Compound & Symmetry & measured & Functional & Remark & Result \\
\hline
LaCoO$_3$ & No. 167 & formation enthalpy = -1232 kJ/mol (powder, 298.15 K, acid solution calorimetry) & PBEsol & doubtful: it includes the strain energy of another functional's geometry & formation energy from the elements -2.31 eV/atom \\
GaAl4As3Sb2 & R3m & - & PBEsol & - & atomic volume 25.4 Å³/atom \\